Computed values

Compound & Symmetry & System & Functional & Remark & Result & experiment \\
\hline
Y-Zn-Ga compound YZnGa & P6_3mc & P = 12 GPa & MS2 & - & density of states within about 0.2 eV of the Fermi energy 0.164 states/eV per atom & - \\
8H-SiC & P63mc & +3% uniaxial strain along [1-100], other dimensions held & r2SCAN & - & elastic strain energy 14.50 meV/atom; longitudinal stress in uniaxial tension (+) or compression (−) 14.66 GPa & - \\
Sc2MgSe4 spinel & - & - & LDA & - & calculated bandgap energy 0.88 eV & optical gap = 2.3 eV (a weak edge, below a stronger one near 2.8 eV, at 295 K, from a Tauc plot of absorption, on a powder) \\
ordered Mg0.5Zn0.5O & P4/nmm & ε_[100] = -1.5%, uniaxial & revM11 & - & calculated bandgap energy 9.86 eV & Mg0.5Zn0.5O (alloy): band gap = 4.5 eV (film) \\
hafnium zirconium titanium oxide (HfZr2TiO8) & Pm & P = 1.5 GPa & HSE06+BSE & - & Eb^exc of the direct-exciton ground state 1.348 eV; lowest optically allowed excitonic transition energy 3.980 eV; index of refraction at 589 nm (excitons included) 1.913 & - \\
wurtzite GaP & P63mc & at 1 GPa & HSE06 & - & calculated minimum vertical band gap 2.235 eV & GaP (P63mc): band gap = 2.19 eV (nanostructure, film, 10 K, photoluminescence excitation) \\
TaNb3TiN5 & P3m1 & - & PET-OMat-S (machine-learned potential) & - & volume 10.8 Å3/atom & - \\
Pb4SSeTe2 & Pm & - & r²SCAN+rVV10 & - & formation enthalpy -0.55 eV atom⁻¹ & - \\
zirconium triselenide & P2_1/m & ε_[010] = +2%, uniaxial & rVV10 & - & volume 25.0 Å3/atom & unstrained ZrSe3 (P21/m): volume = 23.74 Å³/atom (diffraction) \\
AgCu2Sn2 & P-6m2 & - & LDA & - & elastic constant C33 183.2 GPa; elastic constant C44 8.16 GPa; VRH Poisson's ratio 0.441 & - \\
Sr-Cu compound Sr2Cu & I4/mcm & - & SCAN & - & formation enthalpy 0.03 eV atom⁻¹ & - \\
radium selenide & Fm-3m & at the lattice parameters of RaTe & r2SCAN & - & nearest-neighbor distance averaged over all atoms 3.632 Å; mean distance d_avg of the 6 nearest atoms from the Se site 3.632 Å & - \\
Mg2SiGeAs4 & I-4 & - & GLLB-SC & - & hole effective mass (harmonic mean over directions) 0.276 m_0 & - \\
InGaI6 & C2 & on the lattice of InGaAt6 & HSE06+D3(BJ) & - & calculated bandgap energy 2.10 eV & - \\
Sr-Zr-Pt compound SrZr2Pt2 & I4/mmm & - & PET-OMat-S (machine-learned potential) & without LO-TO splitting & highest-frequency Γ mode without LO–TO splitting 211 cm^-1 & - \\
bismuth oxysulfide & Pnnm & P = 16 GPa & HSE06 & - & calculated bandgap energy 1.50 eV & - \\
scandium indium aluminum nitride (Sc3In2Al2N7) & R-3m & biaxial ε∥ = +1%, (0001) plane & r2SCAN & - & elastic strain energy 3.434 meV/atom; mean biaxial stress (tension positive) 4.981 GPa & - \\
gallium aluminum phosphide (GaAl2P3) & Imm2 & P = 8 GPa & GFN1-xTB (tight binding) & - & volume 19.8 Å3/atom & - \\
hafnium zirconium titanium nitride (Hf2ZrTiN4) & P-6m2 & - & PBEsol & - & bulk elastic modulus 274 GPa & - \\
Ti-Nb-Ru-Ag compound TiNbRu3Ag & Amm2 & - & PBEsol & - & formation enthalpy -0.16 eV atom⁻¹ & - \\
lanthanum gold sulfide (LaAuS2) & Pnnm & - & HSE06 & - & calculated minimum vertical band gap 2.479 eV & - \\
Cd2Mg2SeTe3 & P3m1 & - & HSE06 & - & calculated minimum vertical band gap 2.028 eV & - \\
calcium zinc gallium silicide (CaZnGa2Si) & Imm2 & - & PBEsol & without LO-TO splitting & highest-frequency Γ mode without LO–TO splitting 364 cm^-1 & - \\
rubidium hafnium bromide (Rb2HfBr6) & Fm-3m & - & rSCAN & - & calculated minimum vertical band gap 3.648 eV & - \\
lithium scandium telluride (LiScTe2) & P-3m1 & - & RPA@r²SCAN & - & formation enthalpy -1.38 eV atom⁻¹ & - \\
In2GaAlAs3P & Cm & biaxial ε∥ = -2%, (001) plane & r2SCAN & without LO-TO splitting & highest-frequency Γ mode without LO–TO splitting 368 cm^-1 & - \\
InGa3Sb3As & Cm & - & r2SCAN & - & density of states within about 0.2 eV of the Fermi energy 0.018 states/eV per atom & - \\
TaAu & Cmme & - & PBEsol & - & bulk elastic modulus 199 GPa & - \\
zinc metasilicate & R3c & - & MACE-MPA-0+D3(BJ) (machine-learned potential) & - & G_VRH 132.3 GPa; isotropic Young's modulus in the Voigt–Reuss–Hill (VRH) scheme 333.6 GPa; elastic constant C11 475.3 GPa; elastic constant C12 191.8 GPa; elastic constant C13 113.2 GPa; elastic constant C33 352.7 GPa & - \\
copper titanium phosphide (CuTi2P3) & P-4m2 & - & r2SCAN & - & density of states within about 0.4 eV of the Fermi energy 0.456 states/eV per atom; maximum zone-centre phonon frequency ω_max of the modelled cell 374.1 cm^-1 & - \\
ordered Hg0.8Zn0.2S & R3m & - & TM & - & calculated bandgap energy 0.00 eV & - \\
zincblende zinc sulfide & - & +1% (111) biaxial strain, out-of-plane dimension fixed & MS-PBEl & doubtful: the pseudopotential, basis or grid may have caused an error & elastic strain energy 2.490 meV/atom; mean biaxial stress (tension positive) 1.987 GPa & - \\